{"formula": "TaFe3", "sg": "P63/mmc", "case": "compare: mixture", "xc": "PBEsol", "V_PBEsol [Å³/atom]": 11.87, "PBEsol formation enthalpy ΔHf at 0 K [eV per atom]": -0.016, "largest atomic magnetic moment calculated with the PBEsol functional [μ_B]": 0.87}
{"formula": "NdSc7Hf8N16", "sg": "R-3m", "case": "compare: mixture", "xc": "PBEsol", "remark": "4f levels left out", "V_PBEsol [Å³/atom]": 11.59, "PBEsol formation enthalpy ΔHf at 0 K [eV per atom]": -1.983}
{"formula": "rhombohedral Hf3Hg2N2", "sg": "R-3m", "case": "compare: mixture", "xc": "PBEsol", "V_PBEsol [Å³/atom]": 15.53, "PBEsol formation enthalpy ΔHf at 0 K [eV per atom]": -1.141}
{"formula": "monoclinic La2N3H3", "sg": "C2/m", "case": "compare: mixture", "xc": "PBEsol", "V_PBEsol [Å³/atom]": 14.16, "PBEsol formation enthalpy ΔHf at 0 K [eV per atom]": -0.904}
{"formula": "Tb2Br3", "sg": "C2/m", "case": "compare: elements", "xc": "PBEsol", "remark": "4f levels left out", "V_PBEsol [Å³/atom]": 29.26, "PBEsol formation enthalpy ΔHf at 0 K [eV per atom]": -1.536}
{"formula": "ScZrNi", "sg": "P4/mbm", "case": "compare: structure", "xc": "PBEsol", "V_PBEsol [Å³/atom]": 17.97, "PBEsol formation enthalpy ΔHf at 0 K [eV per atom]": -0.299, "largest atomic magnetic moment calculated with the PBEsol functional [μ_B]": 0.00}
{"formula": "trigonal ScCuSb", "sg": "P3m1", "case": "compare: mixture", "xc": "PBEsol", "V_PBEsol [Å³/atom]": 18.76, "PBEsol formation enthalpy ΔHf at 0 K [eV per atom]": -0.631}
{"formula": "CsCl-type LiPd", "case": "compare: elements", "xc": "PBEsol", "V_PBEsol [Å³/atom]": 12.69, "PBEsol formation enthalpy ΔHf at 0 K [eV per atom]": -0.360, "experimental value": "volume = 13.31 Å³/atom (diffraction)"}
{"formula": "orthorhombic W2MoAu2Si5", "sg": "Pmmn", "case": "compare: mixture", "xc": "PBEsol", "V_PBEsol [Å³/atom]": 14.34, "PBEsol formation enthalpy ΔHf at 0 K [eV per atom]": -0.345}
{"formula": "rhombohedral SrLa7Zr6N14", "sg": "R-3", "case": "compare: mixture", "xc": "PBEsol", "V_PBEsol [Å³/atom]": 14.71, "PBEsol formation enthalpy ΔHf at 0 K [eV per atom]": -1.583}
{"formula": "trigonal V36Au12C25", "sg": "P31m", "case": "compare: mixture", "xc": "PBEsol", "V_PBEsol [Å³/atom]": 10.96, "PBEsol formation enthalpy ΔHf at 0 K [eV per atom]": -0.509}
{"formula": "trigonal NiTe3", "sg": "P-3m1", "case": "compare: mixture", "xc": "PBEsol", "V_PBEsol [Å³/atom]": 24.00, "PBEsol formation enthalpy ΔHf at 0 K [eV per atom]": -0.136}
{"formula": "AuInTe2", "sg": "I-42d", "case": "compare: mixture", "xc": "PBEsol", "V_PBEsol [Å³/atom]": 32.62, "PBEsol formation enthalpy ΔHf at 0 K [eV per atom]": -0.170}
{"formula": "CsBa11Th4Au24Zn8", "sg": "P6/mmm", "case": "compare: mixture", "xc": "PBEsol", "V_PBEsol [Å³/atom]": 26.00, "PBEsol formation enthalpy ΔHf at 0 K [eV per atom]": -0.582}
{"formula": "triclinic Zn14AuHf13O42", "sg": "P1", "case": "compare: mixture", "xc": "PBEsol", "V_PBEsol [Å³/atom]": 11.47, "PBEsol formation enthalpy ΔHf at 0 K [eV per atom]": -2.481, "largest atomic magnetic moment calculated with the PBEsol functional [μ_B]": 0.32}
{"formula": "monoclinic Ta3WSe8", "sg": "Cm", "case": "compare: mixture", "xc": "PBEsol", "V_PBEsol [Å³/atom]": 21.23, "PBEsol formation enthalpy ΔHf at 0 K [eV per atom]": -0.776, "largest atomic magnetic moment calculated with the PBEsol functional [μ_B]": 0.11}
{"formula": "Mo3Ge2Si4", "sg": "Fmmm", "case": "compare: mixture", "xc": "PBEsol", "V_PBEsol [Å³/atom]": 13.79, "PBEsol formation enthalpy ΔHf at 0 K [eV per atom]": -0.462}
{"formula": "orthorhombic CuAsTe", "sg": "Pnma", "case": "compare: mixture", "xc": "PBEsol", "V_PBEsol [Å³/atom]": 24.13, "PBEsol formation enthalpy ΔHf at 0 K [eV per atom]": 0.000}
{"formula": "tetragonal KTi4GeO2Te2", "sg": "P4/mmm", "case": "compare: mixture", "xc": "PBEsol", "V_PBEsol [Å³/atom]": 19.11, "PBEsol formation enthalpy ΔHf at 0 K [eV per atom]": -1.559}
{"formula": "cubic ScVFe2", "sg": "Fm-3m", "case": "compare: elements", "xc": "PBEsol", "V_PBEsol [Å³/atom]": 12.61, "PBEsol formation enthalpy ΔHf at 0 K [eV per atom]": -0.131, "largest atomic magnetic moment calculated with the PBEsol functional [μ_B]": 0.00}
{"formula": "orthorhombic Lu6PtGe2Si8", "sg": "Pmm2", "case": "compare: mixture", "xc": "PBEsol", "V_PBEsol [Å³/atom]": 18.20, "PBEsol formation enthalpy ΔHf at 0 K [eV per atom]": -0.754}
{"formula": "La3Al", "sg": "Pm-3m", "case": "compare: structure", "xc": "PBEsol", "V_PBEsol [Å³/atom]": 29.12, "PBEsol formation enthalpy ΔHf at 0 K [eV per atom]": -0.195}
{"formula": "tetragonal ScZrRuCu", "sg": "P4/nmm", "case": "compare: mixture", "xc": "PBEsol", "V_PBEsol [Å³/atom]": 16.64, "PBEsol formation enthalpy ΔHf at 0 K [eV per atom]": -0.403}
{"formula": "rhombohedral SrNi7Al8", "sg": "R3m", "case": "compare: mixture", "xc": "PBEsol", "V_PBEsol [Å³/atom]": 14.23, "PBEsol formation enthalpy ΔHf at 0 K [eV per atom]": -0.567}
{"formula": "trigonal Na2Si(PO4)2", "sg": "P-3", "case": "compare: mixture", "xc": "PBEsol", "V_PBEsol [Å³/atom]": 11.86, "PBEsol formation enthalpy ΔHf at 0 K [eV per atom]": -2.396}
{"formula": "Ca2HfO4", "sg": "Pmc21", "case": "compare: mixture", "xc": "PBEsol", "V_PBEsol [Å³/atom]": 13.62, "PBEsol formation enthalpy ΔHf at 0 K [eV per atom]": -3.271}
{"formula": "tetragonal Sm3Y2Pt2Bi", "sg": "I-42m", "case": "compare: mixture", "xc": "PBEsol", "remark": "4f levels left out", "V_PBEsol [Å³/atom]": 26.12, "PBEsol formation enthalpy ΔHf at 0 K [eV per atom]": -0.894}
{"formula": "trigonal ZnMnN2", "sg": "P3m1", "case": "compare: mixture", "xc": "PBEsol", "V_PBEsol [Å³/atom]": 9.69, "PBEsol formation enthalpy ΔHf at 0 K [eV per atom]": -0.122, "largest atomic magnetic moment calculated with the PBEsol functional [μ_B]": 2.41}
{"formula": "La3Cr2N6", "sg": "I4/mmm", "case": "compare: mixture", "xc": "PBEsol", "V_PBEsol [Å³/atom]": 13.02, "PBEsol formation enthalpy ΔHf at 0 K [eV per atom]": -1.170, "largest atomic magnetic moment calculated with the PBEsol functional [μ_B]": 0.56}
{"formula": "orthorhombic HfNiB2", "sg": "Cmcm", "case": "compare: mixture", "xc": "PBEsol", "V_PBEsol [Å³/atom]": 9.90, "PBEsol formation enthalpy ΔHf at 0 K [eV per atom]": -0.819}
{"formula": "monoclinic PbGe24Si11O72", "sg": "P2", "case": "compare: mixture", "xc": "PBEsol", "V_PBEsol [Å³/atom]": 15.28, "PBEsol formation enthalpy ΔHf at 0 K [eV per atom]": -1.964}